Calculations on the (3-1-21) surface of Al3As5O12 (space group R3) with r²SCAN yield a specific surface energy of 0.33 J/m². Calculations on NaPd7 (space group P63/mmc, #194) with r²SCAN yield a heat of formation of -0.04 eV atom⁻¹. Calculations on HfSiTe (space group P4/nmm) with r²SCAN yield an average volume per atom of 23.0 A^3/atom. Experiment gives HfSiTe (P4/nmm) a volume of 21.84 Å³/atom (diffraction). Calculations on BWZn (space group Cmcm, #63) with r²SCAN yield a magnetization M of 0.00 Bohr magnetons per atom. With r²SCAN, we obtain for C3Cl2ScZr3 (space group P3m1, #156) a magnetization M of 0.00 Bohr magnetons per atom. Calculations on Fr3SbTe3 (space group C2/c) with r2SCAN+D4 yield a heat of formation of -0.93 eV atom⁻¹. With r²SCAN, we obtain for pyrochlore In2O7Ru2 a G of 91 GPa and a modulus of elasticity of 239 GPa. With r2SCAN+rVV10, we obtain for Bi6S5Se2Te4Zn2 (space group P-3m1, #164) a bulk modulus K of 35 GPa. Calculations on Mg22Nd6Sc (space group R3m, #160) with r²SCAN yield a bulk modulus K of 41 GPa. Calculations on CaGeMnO5 (space group C2/c, #15) with r2SCAN+U yield an average volume per atom of 11.4 A^3/atom. With HSE, we obtain for MgAlBO4 (space group Pnma) a computed band gap of 8.38 eV. Calculations on Mo3OsPt2 (space group Pmma, #51) with GGA-PBEsol yield a density of 16.26 g/cm^3, an E_compound − E_competing phases of -29 meV/atom and a DOS at the Fermi level of 0.58 per eV per atom. With r²SCAN, we obtain for Ge16Sc13 (space group Cmcm, #63) a heat of formation of -0.77 eV atom⁻¹. Calculations on Fe2Ta13 (space group Pnnm, #58) with r²SCAN yield a maximum on-site magnetic moment of 2.38 Bohr magnetons, a magnetization of 0.00 T, an unsigned degree of spin polarisation at E_F of 0.00 % and a lowest energy among non-FM spin configurations, referenced to FM of -49 meV per magnetic atom. Calculations on Cu3O4Ti (space group P2/m, #10) with r2SCAN+U yield a maximum on-site magnetic moment of 0.69 Bohr magnetons, a magnetization of 0.00 T and a lowest energy among non-FM spin configurations, referenced to FM of -2 meV per magnetic atom. Calculations on AgS16Sc31Se32 (space group P1, #1) with r2SCANh yield a density of 4.07 g/cm^3.